1. Tl3PuSb2S6 (P-1): r²SCAN+rVV10 shifted to the HSE06 gap refractive index extrapolated to infinite wavelength 2.97, optical dielectric constant 8.82, index of refraction n for 589 nm light 3.34, Δn(λ → ∞) 0.096, Δn(589 nm) 0.158, direct-transition absorption onset at α = 1 × 10⁴ cm⁻¹ 2.23 eV
2. Zn3(VO)2(PO4)4 (Fmm2): r2SCAN mean Bader atomic volume of zinc 10.4 Å^3, mean Bader atomic volume of vanadium 7.0 Å^3, mean Bader atomic volume of phosphorus 2.8 Å^3, mean Bader atomic volume of oxygen 16.1 Å^3
3. Hf5TaRu4 (P4/mmm): r2SCAN ωp 4.01 eV, √⟨v_F²⟩ 5.08 ×10⁵ m/s, electrical resistivity times electron MFP 16.6 ×10⁻¹⁶ Ω m², smallest principal plasma frequency 2.61 eV, highest plasma frequency ωp in any direction 4.55 eV, product of bulk resistivity and mean free path (ρ0λ) along the optimal axis 12.8 ×10⁻¹⁶ Ω m²
4. sodium calcium bismuth chloride NaCaBiCl6 (P-31c): HSE06 theoretical VBM–CBM gap 5.10 eV
5. CsOsOBr4 (C2/m): r²SCAN+rVV10 shifted to the HSE06 gap refractive index extrapolated to infinite wavelength 3.36, optical dielectric constant 11.3, index of refraction n for 589 nm light 1.94, Δn(λ → ∞) 1.422, Δn(589 nm) 1.850, direct-transition absorption onset at α = 1 × 10⁴ cm⁻¹ 0.38 eV
6. chromium germanide CrGe2 (Pnma): r2SCAN C44 88.1 GPa, C55 81.2 GPa, C66 83.9 GPa
7. Sr2PtZn2 intermetallic (C2/m): r2SCAN wavelength of the reflectance dip 530 nm, dip reflectivity R_dip 48 %
8. CuCdCl4·4H2O (P-1): r²SCAN+rVV10 volume 12.3 A^3/atom; vs experiment: volume 12.84 Å³/atom (299 K, diffraction)
9. ScZrPd intermetallic (P4mm): r2SCAN 3d orbital population per Sc atom (occupied states) 1.7, centre of gravity of the occupied Sc 3d states with respect to the Fermi energy -2.03 eV, 4d orbital population per Zr atom (occupied states) 3.1, centre of gravity of the occupied Zr 4d states with respect to the Fermi energy -1.44 eV, 4d orbital population per Pd atom (occupied states) 9.3, centre of gravity of the occupied Pd 4d states with respect to the Fermi energy -3.69 eV
10. WNiRh6 (C2/m): r2SCAN ωp 4.47 eV, √⟨v_F²⟩ 3.02 ×10⁵ m/s, electrical resistivity times electron MFP 8.24 ×10⁻¹⁶ Ω m², smallest principal plasma frequency 4.31 eV, highest plasma frequency ωp in any direction 4.70 eV, product of bulk resistivity and mean free path (ρ0λ) along the optimal axis 7.53 ×10⁻¹⁶ Ω m²
11. ferroelectric orthorhombic HfO2: r2SCAN electron effective mass mn* (density of states) 6.0 m0, NC (300 K) 3.7e+20 cm^-3, energy difference between the first and second conduction bands 0.00 eV, hole effective mass 2.2 m0, mdh* 2.7 m0, valence band effective density of states Nv at room temperature 1.1e+20 cm^-3
12. ZrNiRhIn intermetallic (F-43m): r2SCAN ε″ (interband, 0.5 eV) 127, ε″ (interband, 0.75 eV) 54, ε″ (interband, 1 eV) 35, ε″ (interband, 1.25 eV) 17, ε″ (interband, 1.5 eV) 14, ε″ (interband, 2 eV) 11
13. TaAgAl2 intermetallic (P4/mmm): r2SCAN 5d orbital population per Ta atom (occupied states) 4.5, centre of gravity of the occupied Ta 5d states with respect to the Fermi energy -2.36 eV, 4d orbital population per Ag atom (occupied states) 9.7, centre of gravity of the occupied Ag 4d states with respect to the Fermi energy -5.98 eV, 3p orbital population per Al atom (occupied states) 2.3, centre of gravity of the occupied Al 3p states with respect to the Fermi energy -4.01 eV
14. FeSO3 (Pnma): HSE06 theoretical VBM–CBM gap 3.96 eV
15. In4Ga5Bi intermetallic (Pmmn): r2SCAN Vzz at the Bi nucleus 6.65 ×10²¹ V/m², Bi-site field-gradient asymmetry parameter 0.14, Bi quadrupolar coupling constant CQ (absolute value) 67.9 MHz, frequency of the uppermost Bi NQR line 11.3 MHz
16. ErI2Br (C2/m): r²SCAN+rVV10 volume 39.6 A^3/atom
17. K5Na3I8 (R-3m): r²SCAN+rVV10 3p orbital population per K atom (occupied states) 6.0, mean energy of the filled potassium 3p states measured from the valence band edge -12.33 eV, 5p orbital population per I atom (occupied states) 5.7, mean energy of the filled iodine 5p states measured from the valence band edge -0.71 eV
18. ScCu2 intermetallic (I4/mmm): r2SCAN reflectivity at 450 nm 52 %, reflectivity at 550 nm 43 %, reflectivity at 633 nm 44 %, reflectivity at 650 nm 44 %
19. HfCoCuIn intermetallic (F-43m): r2SCAN 5s orbital population per In atom (occupied states) 1.1, centre of gravity of the occupied In 5s states with respect to the Fermi energy -7.05 eV, 5p orbital population per In atom (occupied states) 2.7, centre of gravity of the occupied In 5p states with respect to the Fermi energy -3.50 eV
20. BaLaMg2 intermetallic (P4/mmm): r2SCAN net spin moment 0.06 μ_B/atom
21. Li2InIO6 (R3): r2SCAN electron effective mass mn* (density of states) 0.50 m0, NC (300 K) 8.8e+18 cm^-3, energy difference between the first and second conduction bands 4.57 eV, hole effective mass 4.8 m0, mdh* 9.9 m0, valence band effective density of states Nv at room temperature 7.8e+20 cm^-3
22. LiSeBr4 (P-1): HSE06 theoretical minimum direct band gap 1.12 eV
23. La4SiPTe2 (P2/m): r²SCAN+rVV10 La 5d PDOS at EF (states/eV/La atom) 0.48, La 4f PDOS at EF (states/eV/La atom) 0.057, Si 3p PDOS at EF (states/eV/Si atom) 0.12, P 3p PDOS at EF (states/eV/P atom) 0.044, Te 5s PDOS at EF (states/eV/Te atom) 0.001, Te 5p PDOS at EF (states/eV/Te atom) 0.060
24. strontium palladium phosphide Sr3Pd2P4 (C2/m): r2SCAN closest P–P contact distance 2.26 Å, minimum palladium–phosphorus bond distance d_min 2.35 Å, minimum strontium–phosphorus bond distance d_min 3.19 Å
25. copper zinc oxide Cu5ZnO8 (F-43m): HSE06 theoretical VBM–CBM gap 2.13 eV
26. C5H3N3O5 (Pna21): r²SCAN+rVV10 2p orbital population per C atom (occupied states) 2.4, mean energy of the filled carbon 2p states measured from the valence band edge -5.40 eV, 1s orbital population per H atom (occupied states) 0.6, mean energy of the filled hydrogen 1s states measured from the valence band edge -6.58 eV, 2p orbital population per O atom (occupied states) 4.4, mean energy of the filled oxygen 2p states measured from the valence band edge -3.13 eV
27. SrAgGa4 intermetallic (Cmcm): r2SCAN ε″ (interband, 0.5 eV) 101, ε″ (interband, 0.75 eV) 98, ε″ (interband, 1 eV) 81, ε″ (interband, 1.25 eV) 54, ε″ (interband, 1.5 eV) 38, ε″ (interband, 2 eV) 25
28. calcium nickel oxide Ca2Ni2O5 (Pbam): r²SCAN+U spontaneous magnetization 0.23 T, P(EF) 96 %
29. Sc4GeN2S (P-6m2): r2SCAN resistivity–mean free path product along the worst axis 353 ×10⁻¹⁶ Ω m²
30. ordered LaIn0.8Ga0.2 (P4/mmm): r2SCAN C11 66.4 GPa, C12 42.8 GPa, C13 47.6 GPa, C33 62.6 GPa, C44 39.3 GPa, C66 41.8 GPa
31. PdAg5 intermetallic (Immm): r2SCAN resistivity–mean free path product along the worst axis 11.2 ×10⁻¹⁶ Ω m²
32. sodium zirconium sulfide NaZrS2 (R-3m): r2SCAN Zr quadrupolar coupling constant CQ (absolute value) 9.45 MHz, frequency of the uppermost Zr NQR line 2.84 MHz, Vzz at the S nucleus 0.14 ×10²¹ V/m², S-site field-gradient asymmetry parameter 0.00, S quadrupolar coupling constant CQ (absolute value) 0.235 MHz, frequency of the uppermost S NQR line 0.118 MHz